{"compound": "vanadium metal", "space_group": "Im-3m, No. 229", "system": "+0.5% (001) biaxial strain", "experiment": "unstrained V (Im-3m): volume 13.86 Å³/atom (diffraction)", "method": "PET-MAD-S 1.6 (machine-learned potential)", "volume [Å³ per atom]": 13.5}
{"compound": "ZnHg3Te4", "space_group": "P-43m, No. 215", "method": "PBEsol", "volume [Å³ per atom]": 32.9}
{"compound": "NbAl", "space_group": "P-3m1, No. 164", "method": "PBEsol", "volume [Å³ per atom]": 17.0}
{"compound": "MgCNi3", "space_group": "Pm-3m, No. 221", "system": "at 3 GPa", "method": "LDA", "volume [Å³ per atom]": 10.3}
{"compound": "GaCu2", "space_group": "I4/mmm, No. 139", "method": "PBE", "volume [Å³ per atom]": 13.2}
{"compound": "Li4I3Cl", "space_group": "Pm-3m, No. 221", "method": "PBEsol", "volume [Å³ per atom]": 23.8}
{"compound": "graphite (carbon)", "space_group": "P63/mmc, No. 194", "system": "at 4 GPa", "experiment": "C (P63/mmc) at ambient pressure: volume 8.82 Å³/atom (diffraction)", "method": "GFN1-xTB (tight binding)", "volume [Å³ per atom]": 7.8}
{"compound": "Ti2CuAl", "space_group": "P4/mmm, No. 123", "method": "PBE", "volume [Å³ per atom]": 15.3}
{"compound": "In2NAs", "space_group": "P-4m2, No. 115", "method": "PBEsol", "volume [Å³ per atom]": 21.1}
{"compound": "beta-cobalt monoaluminide", "system": "-0.8% (001) biaxial strain", "method": "PET-OMat-S (machine-learned potential)", "volume [Å³ per atom]": 11.5}
{"compound": "antifluorite dilithium sulfide", "experiment": "volume 15.62 Å³/atom (diffraction)", "method": "r2SCAN", "volume [Å³ per atom]": 15.3}
{"compound": "RuIrAgCu", "space_group": "P3m1, No. 156", "method": "r2SCAN", "volume [Å³ per atom]": 14.2}